Calculated properties

At the GW (G0W0@PBE) level, hexagonal LiI shows a computed band gap of 6.4 eV. When LiI (P63mc) is measured, the optical gap is 6.12 eV (film, exciton spectrum).

At the r²SCAN level, hexagonal TlNiO<sub>2</sub> (space group P6<sub>3</sub>/mmc, No. 194) shows a max. atomic spin moment m<sub>s</sub> of 1.430 μ_B.

According to r²SCAN, tetragonal Ga<sub>2</sub>PSb (space group P-4m2, No. 115) (+3% biaxial strain in the (001) plane) has a V/N of 25 A^3/atom.

According to SevenNet-l3i5 (machine-learned potential), monoclinic GeCO<sub>4</sub> (space group C2, No. 5) has a V/N of 15 A^3/atom.

According to GGA-PBE, hexagonal Sc<sub>2</sub>In (space group P6<sub>3</sub>/mmc, No. 194) (+0.5% biaxial strain in the (11-20) plane) has a V/N of 23 A^3/atom.

According to PET-OMat-S (machine-learned potential), cubic LuLaCrGa<sub>6</sub> (space group F-43m, No. 216) has a lowest zone-center optical phonon frequency (negative if imaginary) of 58.16 1/cm.

At the GGA-PBE level, HfSi5C6 (space group P3m1) shows a computed band gap of 1.1 eV.

According to rVV10, cubic GeTe (space group Fm-3m, No. 225) (on the lattice of MnTe) (remark: doubtful) has an electronic density of states near the Fermi level (within about 0.2 eV) of 0.047 states/eV per atom.